formula  symmetry  system  theory  remark  basal-plane ρe-ph at 300 K [micro-ohm cm]  ρph(300 K) along c [micro-ohm cm]  electron-phonon coupling constant λ  300 K electron mean free path [nm]  measured
Ti2ZnAl3  P63/mmc  -  r²SCAN  -  42.52  31.18  0.256  6.291  -
Ba2AuSb  P4/mmm  -  r²SCAN  -  169.0  38.75  0.379  5.569  -
ScNiMg  P-62m  -  r²SCAN  -  113.1  48.17  0.644  2.396  -
Ta2Ir  I4/mcm  -  r²SCAN  -  81.82  76.92  0.730  1.898  -
TaHfW3  I4mm  on the lattice of TaNbW3  r²SCAN  -  8.464  15.48  0.452  8.223  -
ScPdGe  P-62m  -  PBEsol  -  64.39  29.84  0.560  3.423  -
Zr2CO  R-3m  uniaxially strained by +0.5% along [0001]  r²SCAN  -  13.11  44.45  0.476  7.499  -
Zr2CN  P3m1  -  PBEsol  -  15.53  21.36  0.514  7.707  -
TiIn3  I4/mmm  -  r²SCAN  -  16.78  18.06  0.213  10.64  -
LuNi2B2C (lutetium nickel borocarbide)  I4/mmm  -  r²SCAN  -  46.80  48.18  1.377  2.717  resistivity 46.8 μΩ cm (single crystal, in the basal plane, 295 K, in-plane resistivity), resistivity 47 μΩ cm (single crystal, 300 K), electron–phonon coupling constant 1.14 (single crystal, by McMillan's formula, from Tc and the Debye temperature)
Ru2Pt  P-62m  on the lattice of Ru2Ni  PBEsol  -  15.18  11.67  0.494  4.871  -
NbTaAl6  P4/mmm  -  PBEsol  doubtful  27.39  22.64  0.099  32.42  -
Sc3Al4Ge2  P-62m  on the lattice of Y3Al4Ge2  r²SCAN  -  128.5  96.98  0.786  2.314  -
α-Ta2C  P-3m1  -  r²SCAN  -  15.13  12.00  0.193  17.55  resistivity 49 μΩ cm (293 K)
MoVN  P3m1  -  r²SCAN  -  28.42  20.21  0.906  2.685  -
InGeGaTe3  P3m1  -  r²SCAN  -  73.07  64.27  0.653  4.351  -
Hf4RhPd  P4/mmm  -  r²SCAN  -  23.76  46.94  0.477  4.775  -
Zr2Si (dizirconium silicide)  P63/mmc  -  r²SCAN  doubtful  75.75  21.14  0.163  10.09  Zr2Si (tetragonal, I4/mcm): resistivity 49.4 μΩ cm
Ru2Rh  R32  -  r²SCAN  -  11.66  9.689  0.394  7.533  -
CuSn2Sb  R-3m  using the AuSn2Sb cell parameters  PBEsol  -  29.23  21.05  1.332  3.968  -
Hf2WRu  P4/mmm  -  r²SCAN  -  10.84  13.46  0.500  7.821  -
Pd2Ge  P4/nmm  -  r²SCAN  -  25.61  39.32  0.304  13.09  -
AlZr6Sn  P-6m2  -  r²SCAN  -  119.3  38.97  0.449  3.772  -
Co2SnGe2  P-3m1  using the Co2GaGe2 cell parameters  PBEsol  -  30.37  36.23  0.275  7.572  -
V4C2PS  P-6m2  -  r²SCAN  -  34.89  36.20  0.560  3.557  -
V2Ga  I4/mmm  on the lattice of V2Al  PBEsol  -  19.70  123.5  0.393  3.937  -
Ru3Mo3Al2  R32  -  r²SCAN  -  50.33  43.40  0.800  2.625  -
VW  P4/nmm  -  r²SCAN  -  9.585  9.060  0.584  7.582  -
HfZrAg2Cu2Al2  P-4m2  on the lattice of HfZrPd2Cu2Al2  r²SCAN  -  20.84  21.27  0.454  6.210  -
anti-CdI2-type dititanium oxide  P-3m1  -  r²SCAN  -  27.68  12.37  0.247  8.352  -
Ti2CGe  R3m  -  PBEsol  -  13.29  29.55  0.326  7.901  Ti2CGe (211 MAX phase, P63/mmc): resistivity 30 μΩ cm (300 K)
LaRhNiGa2  I-4m2  -  r²SCAN  -  60.68  22.88  0.648  3.995  -